r2SCAN predicts that La₂EuS₄ (I4̄2d, No. 122) has an upper limit of the phonon spectrum of 285 cm-1, a first moment of the normalized phonon density of states of 165 cm-1, a TD derived from the average phonon frequency of 316 K, a largest gap in the phonon spectrum of 24 cm-1, a zero-point energy of 30.6 meV/atom and a constant-volume specific heat capacity at 298 K of 0.294 J/g·K.
r²SCAN+rVV10 predicts that BaTb₂S₄ (Pnma, No. 62) has an upper limit of the phonon spectrum of 335 cm-1, a highest zone-center longitudinal optical phonon frequency of 335 cm-1, a first moment of the normalized phonon density of states of 173 cm-1, a TD derived from the average phonon frequency of 331 K, a largest gap in the phonon spectrum of 11 cm-1 and a zero-point energy of 32.1 meV/atom.
r²SCAN+rVV10 gives Mg₂Ga₂Se₄S (P3̄m1, No. 164) an upper limit of the phonon spectrum of 354 cm-1, a highest zone-center longitudinal optical phonon frequency of 354 cm-1, a first moment of the normalized phonon density of states of 179 cm-1, a TD derived from the average phonon frequency of 343 K, a largest gap in the phonon spectrum of 0 cm-1 and a zero-point energy of 33.3 meV/atom.
r2SCAN predicts that Ba₂(CN₂)F₂ (P3̄m1, No. 164) has an upper limit of the phonon spectrum of 2149 cm-1 and a highest zone-center longitudinal optical phonon frequency of 2149 cm-1.
r²SCAN+rVV10 predicts that AgMg₂AlSe₄ (I4̄2m, No. 121) has an upper limit of the phonon spectrum of 386 cm-1, a highest zone-center longitudinal optical phonon frequency of 386 cm-1, a first moment of the normalized phonon density of states of 183 cm-1, a TD derived from the average phonon frequency of 351 K, a largest gap in the phonon spectrum of 63 cm-1 and a zero-point energy of 34.1 meV/atom.
r²SCAN+U gives AgCuFe₂O₄ (P6̄m2, No. 187) an upper limit of the phonon spectrum of 710 cm-1, a first moment of the normalized phonon density of states of 317 cm-1, a TD derived from the average phonon frequency of 608 K, a largest gap in the phonon spectrum of 11 cm-1, a zero-point energy of 58.9 meV/atom and a constant-volume specific heat capacity at 298 K of 0.460 J/g·K.
r²SCAN+U predicts that La₂CoCrO₆ (P2₁/c, No. 14) has an upper limit of the phonon spectrum of 701 cm-1, a first moment of the normalized phonon density of states of 337 cm-1, a TD derived from the average phonon frequency of 646 K, a largest gap in the phonon spectrum of 66 cm-1, a zero-point energy of 62.6 meV/atom and a constant-volume specific heat capacity at 298 K of 0.405 J/g·K.
r²SCAN+U predicts that Y4CoCr3O12 (P-1) has an upper limit of the phonon spectrum of 724 cm-1, a first moment of the normalized phonon density of states of 371 cm-1, a TD derived from the average phonon frequency of 712 K, a largest gap in the phonon spectrum of 34 cm-1, a zero-point energy of 69.0 meV/atom and a constant-volume specific heat capacity at 298 K of 0.494 J/g·K.
r2SCAN gives Ag₂ZnSiS₄ (Pmn2₁, No. 31) an upper limit of the phonon spectrum of 549 cm-1, a highest zone-center longitudinal optical phonon frequency of 549 cm-1, a first moment of the normalized phonon density of states of 216 cm-1, a TD derived from the average phonon frequency of 414 K, a largest gap in the phonon spectrum of 76 cm-1 and a zero-point energy of 40.1 meV/atom.
r2SCAN predicts that SrSiTeO6 (P312) has an upper limit of the phonon spectrum of 822 cm-1, a highest zone-center longitudinal optical phonon frequency of 822 cm-1, a first moment of the normalized phonon density of states of 436 cm-1, a TD derived from the average phonon frequency of 836 K, a largest gap in the phonon spectrum of 34 cm-1 and a zero-point energy of 81.0 meV/atom.
r²SCAN+rVV10 predicts that NaC₃H₂O₃N₃·H₂O (P1̄, No. 2) has an upper limit of the phonon spectrum of 3593 cm-1, a highest zone-center longitudinal optical phonon frequency of 3593 cm-1, a first moment of the normalized phonon density of states of 943 cm-1, a TD derived from the average phonon frequency of 1809 K, a largest gap in the phonon spectrum of 1277 cm-1 and a zero-point energy of 175.4 meV/atom.
r²SCAN+rVV10 gives Rb₅TlCl₆ (C2/m, No. 12) an upper limit of the phonon spectrum of 179 cm-1, a highest zone-center longitudinal optical phonon frequency of 179 cm-1, a first moment of the normalized phonon density of states of 94 cm-1, a TD derived from the average phonon frequency of 180 K, a largest gap in the phonon spectrum of 0 cm-1 and a zero-point energy of 17.4 meV/atom.
r²SCAN+U predicts that BaMn(BO₃)₂ (R3̄, No. 148) has an upper limit of the phonon spectrum of 1345 cm-1, a highest zone-center longitudinal optical phonon frequency of 1321 cm-1, a first moment of the normalized phonon density of states of 519 cm-1, a TD derived from the average phonon frequency of 996 K, a largest gap in the phonon spectrum of 203 cm-1 and a zero-point energy of 96.5 meV/atom.
r²SCAN+rVV10 gives Tl4SnTe3 (I4/mcm) (remark: has imaginary modes; may be too low, without LO-TO splitting) an upper limit of the phonon spectrum of 117 cm-1.
r2SCAN gives NaCuZr2F11 (P-1) an upper limit of the phonon spectrum of 675 cm-1, a highest zone-center longitudinal optical phonon frequency of 675 cm-1, a first moment of the normalized phonon density of states of 271 cm-1, a TD derived from the average phonon frequency of 520 K, a largest gap in the phonon spectrum of 14 cm-1 and a zero-point energy of 50.4 meV/atom.
r²SCAN+rVV10 predicts that Zr3TiS8 (R-3m) has an upper limit of the phonon spectrum of 362 cm-1, a highest zone-center longitudinal optical phonon frequency of 359 cm-1, a first moment of the normalized phonon density of states of 219 cm-1, a TD derived from the average phonon frequency of 421 K, a largest gap in the phonon spectrum of 0 cm-1 and a zero-point energy of 40.8 meV/atom.
r²SCAN+rVV10 gives KBiTe₂ (R3̄m, No. 166) an upper limit of the phonon spectrum of 160 cm-1, a highest zone-center longitudinal optical phonon frequency of 160 cm-1, a first moment of the normalized phonon density of states of 88 cm-1, a TD derived from the average phonon frequency of 168 K, a largest gap in the phonon spectrum of 0 cm-1 and a zero-point energy of 16.3 meV/atom.
r2SCAN gives La₅Pd₂O₁₂ (C2/m, No. 12) (remark: may be too low, without LO-TO splitting) an upper limit of the phonon spectrum of 611 cm-1.
r²SCAN+rVV10 gives C8H11FeO5 (P21/m) an upper limit of the phonon spectrum of 3776 cm-1.
r2SCAN gives ScZn₂ (P6₃/mmc, No. 194) an upper limit of the phonon spectrum of 256 cm-1, a first moment of the normalized phonon density of states of 152 cm-1, a TD derived from the average phonon frequency of 291 K, a largest gap in the phonon spectrum of 0 cm-1, a zero-point energy of 28.2 meV/atom and a constant-volume specific heat capacity at 298 K of 0.406 J/g·K.
r²SCAN+U gives CuCoO₂ delafossite an upper limit of the phonon spectrum of 766 cm-1, a highest zone-center longitudinal optical phonon frequency of 766 cm-1, a first moment of the normalized phonon density of states of 416 cm-1, a TD derived from the average phonon frequency of 797 K, a largest gap in the phonon spectrum of 42 cm-1 and a zero-point energy of 77.3 meV/atom.
r2SCAN gives Li₂SrSnS₄ (I4̄2m, No. 121) an upper limit of the phonon spectrum of 425 cm-1, a highest zone-center longitudinal optical phonon frequency of 425 cm-1, a first moment of the normalized phonon density of states of 216 cm-1, a TD derived from the average phonon frequency of 414 K, a largest gap in the phonon spectrum of 64 cm-1 and a zero-point energy of 40.1 meV/atom.
r²SCAN+U predicts that 9R-barium manganite has an upper limit of the phonon spectrum of 726 cm-1, a highest zone-center longitudinal optical phonon frequency of 717 cm-1, a first moment of the normalized phonon density of states of 337 cm-1, a TD derived from the average phonon frequency of 647 K, a largest gap in the phonon spectrum of 0 cm-1 and a zero-point energy of 62.8 meV/atom. When BaMnO3 (15R hexagonal perovskite, R-3m) is measured, the Debye temperature is 358 K (ceramic, calorimetric, relaxation calorimetry).
r²SCAN+rVV10 gives Bi₆MnTe₁₀ (R3̄m, No. 166) (remark: may be too low, without LO-TO splitting) an upper limit of the phonon spectrum of 156 cm-1.
r2SCAN predicts that orthorhombic calcium hydride has an upper limit of the phonon spectrum of 1204 cm-1, a highest zone-center longitudinal optical phonon frequency of 1204 cm-1, a first moment of the normalized phonon density of states of 648 cm-1, a TD derived from the average phonon frequency of 1242 K, a largest gap in the phonon spectrum of 319 cm-1 and a zero-point energy of 120.4 meV/atom.
r²SCAN+rVV10 predicts that CsLuS₂ (P6₃/mmc, No. 194) has an upper limit of the phonon spectrum of 297 cm-1, a highest zone-center longitudinal optical phonon frequency of 297 cm-1, a first moment of the normalized phonon density of states of 157 cm-1, a TD derived from the average phonon frequency of 301 K, a largest gap in the phonon spectrum of 42 cm-1 and a zero-point energy of 29.2 meV/atom.
r2SCAN predicts that monoclinic lanthanum vanadate has an upper limit of the phonon spectrum of 947 cm-1, a highest zone-center longitudinal optical phonon frequency of 943 cm-1, a first moment of the normalized phonon density of states of 370 cm-1, a TD derived from the average phonon frequency of 710 K, a largest gap in the phonon spectrum of 281 cm-1 and a zero-point energy of 68.8 meV/atom.
r²SCAN+U gives Mn₂(SO₄)₃ (manganese(III) sulfate) (R3̄, No. 148) an upper limit of the phonon spectrum of 1281 cm-1, a first moment of the normalized phonon density of states of 508 cm-1, a TD derived from the average phonon frequency of 975 K, a largest gap in the phonon spectrum of 217 cm-1, a zero-point energy of 94.5 meV/atom and a constant-volume specific heat capacity at 298 K of 0.680 J/g·K.
r2SCAN gives MnCrVS₄ (Cm, No. 8) (remark: may be too low, without LO-TO splitting) an upper limit of the phonon spectrum of 365 cm-1.
r2SCAN gives Na₂Ho₂B₂TeO₁₀ (P2₁/c, No. 14) an upper limit of the phonon spectrum of 1471 cm-1, a highest zone-center longitudinal optical phonon frequency of 1466 cm-1, a first moment of the normalized phonon density of states of 441 cm-1, a TD derived from the average phonon frequency of 847 K, a largest gap in the phonon spectrum of 213 cm-1 and a zero-point energy of 82.1 meV/atom.
r2SCAN predicts that Cu₂CdSnSeS₃ (Cm, No. 8) (remark: may be too low, without LO-TO splitting) has an upper limit of the phonon spectrum of 343 cm-1.
r²SCAN+rVV10 gives Bi2In4S9 (P21/m) an upper limit of the phonon spectrum of 365 cm-1, a highest zone-center longitudinal optical phonon frequency of 365 cm-1, a first moment of the normalized phonon density of states of 181 cm-1, a TD derived from the average phonon frequency of 347 K, a largest gap in the phonon spectrum of 0 cm-1 and a zero-point energy of 33.6 meV/atom.